Computed values

## ordered Sn₀.₅Ge₀.₅S₂ (I4̄, tetragonal)
LDA results
remark: doubtful: it relaxed to a cell whose proportions differ from the given one's by over 8%; without LO-TO splitting
maximum zone-center phonon frequency (no LO-TO splitting): 387 cm-1

## Pb₂Sn₂HgS₅ (Cm, monoclinic)
HSE06 results
remark: without LO-TO splitting
maximum zone-center phonon frequency (no LO-TO splitting): 345 cm-1

## PtPdSi₄ (P4/mmm, tetragonal), 5 GPa
r²SCAN results
remark: without LO-TO splitting
maximum zone-center phonon frequency (no LO-TO splitting): 404 cm-1

## Mg₂CdZnO₄ (R3m, rhombohedral)
MACE-MPA-0 (machine-learned potential) results
remark: without LO-TO splitting
maximum zone-center phonon frequency (no LO-TO splitting): 542 cm-1

## Zn2GeSiN4 (Pm)
PBEsol results
remark: without LO-TO splitting
maximum zone-center phonon frequency (no LO-TO splitting): 967 cm-1

## SiGe₄C (P3m1, trigonal), 1.5 GPa
HSE06 results
remark: without LO-TO splitting
maximum zone-center phonon frequency (no LO-TO splitting): 668 cm-1

## Ti₅Cu (P4/mmm, tetragonal)
PBEsol results
remark: without LO-TO splitting
maximum zone-center phonon frequency (no LO-TO splitting): 261 cm-1

## CaSc2ZrO6 (R3)
PBEsol results
remark: without LO-TO splitting
maximum zone-center phonon frequency (no LO-TO splitting): 651 cm-1

## MoAgPt (I4mm, tetragonal)
PET-OMAD-S (machine-learned potential) results
remark: without LO-TO splitting
maximum zone-center phonon frequency (no LO-TO splitting): 226 cm-1

## CdHg₂Zn₂Se₅ (I4̄m2, tetragonal), +2% (001) biaxial strain, out-of-plane dimension fixed
PBEsol results
remark: without LO-TO splitting
maximum zone-center phonon frequency (no LO-TO splitting): 199 cm-1

## PbHgBe₂Te₄ (P3m1, trigonal)
PBEsol results
remark: without LO-TO splitting
maximum zone-center phonon frequency (no LO-TO splitting): 448 cm-1

## La3CoSn (Pm-3m)
HISS+SOC results
remark: without LO-TO splitting
maximum zone-center phonon frequency (no LO-TO splitting): 124 cm-1

## KIrS₂ (R3m, rhombohedral), +3% [0001] uniaxial strain
PBEsol+SOC results
remark: without LO-TO splitting
maximum zone-center phonon frequency (no LO-TO splitting): 338 cm-1

## monoclinic AlNbO₄, +2% (001) biaxial strain, out-of-plane dimension fixed
PBEsol results
remark: without LO-TO splitting
maximum zone-center phonon frequency (no LO-TO splitting): 896 cm-1

## TiV₂SiC₄ (P3m1, trigonal)
PBEsol results
remark: doubtful; without LO-TO splitting
maximum zone-center phonon frequency (no LO-TO splitting): 720 cm-1

## B2NP (P-4m2), +3% biaxial strain in the (110) plane
PET-OMat-S (machine-learned potential) results
remark: without LO-TO splitting
maximum zone-center phonon frequency (no LO-TO splitting): 909 cm-1

## Pb₄SSe₂Te (R3m, rhombohedral), ε_biax = +1.5% in the (112̄0) plane
GFN1-xTB (tight binding) results
remark: without LO-TO splitting
maximum zone-center phonon frequency (no LO-TO splitting): 267 cm-1

## Ag₂Pt₅Cu (I4/mmm, tetragonal)
EAM (force field) results
remark: without LO-TO splitting
maximum zone-center phonon frequency (no LO-TO splitting): 211 cm-1

## Zr2PdSb3 (P-4m2), +3% biaxial strain in the (001) plane, other dimensions held
r²SCAN results
remark: without LO-TO splitting
maximum zone-center phonon frequency (no LO-TO splitting): 169 cm-1

## Si₅C (P3m1, trigonal), in the unit cell of Ge₅C
PET-OMat-S (machine-learned potential) results
remark: without LO-TO splitting
maximum zone-center phonon frequency (no LO-TO splitting): 636 cm-1

## LaSc₅Al₄ (P4/mmm, tetragonal)
PET-OMat-S (machine-learned potential) results
remark: without LO-TO splitting
maximum zone-center phonon frequency (no LO-TO splitting): 277 cm-1

## K₄TlF₅ (I4, tetragonal)
r²SCAN results
remark: without LO-TO splitting
maximum zone-center phonon frequency (no LO-TO splitting): 230 cm-1

## NiAg₂In₄ (R3̄m, rhombohedral)
PBEsol results
remark: without LO-TO splitting
maximum zone-center phonon frequency (no LO-TO splitting): 221 cm-1

## Ir₄PdAuZn₆ (I4/mmm, tetragonal), +1% [001] uniaxial strain
r²SCAN results
remark: without LO-TO splitting
maximum zone-center phonon frequency (no LO-TO splitting): 236 cm-1

## In3Al2P4Sb (R3m), +3% biaxial strain in the (0001) plane
PET-OMAD-S (machine-learned potential) results
remark: without LO-TO splitting
maximum zone-center phonon frequency (no LO-TO splitting): 424 cm-1

## NiAs-type NbS
HSE06 results
remark: without LO-TO splitting
maximum zone-center phonon frequency (no LO-TO splitting): 397 cm-1

## Hg2SeTe (R3m), +4.5% biaxial strain in the (11-20) plane, other dimensions held
r²SCAN results
remark: without LO-TO splitting
maximum zone-center phonon frequency (no LO-TO splitting): 145 cm-1

## SrPtP2 (P2/m), on the lattice of SrPtAs2
PBEsol results
remark: without LO-TO splitting
maximum zone-center phonon frequency (no LO-TO splitting): 318 cm-1

## rhombohedral KNbO₃, ε_biax = +1% in the (112̄0) plane
r2SCAN+D3(BJ) results
remark: without LO-TO splitting
maximum zone-center phonon frequency (no LO-TO splitting): 598 cm-1
measured: unstrained KNbO3 (R3m): highest zone-centre phonon = 600 cm⁻¹ (A1(TO) frequency)

## In₂Ga₂AsP₂Sb (P2, monoclinic), 1.5 GPa
PBEsol results
remark: without LO-TO splitting
maximum zone-center phonon frequency (no LO-TO splitting): 322 cm-1

## Cs₂RbRhF₆ (R3̄, rhombohedral)
PBEsol results
remark: without LO-TO splitting
maximum zone-center phonon frequency (no LO-TO splitting): 532 cm-1

## CuZnScSe₃ (Cm, monoclinic)
PET-OMat-S+D3(BJ) (machine-learned potential) results
remark: without LO-TO splitting
maximum zone-center phonon frequency (no LO-TO splitting): 294 cm-1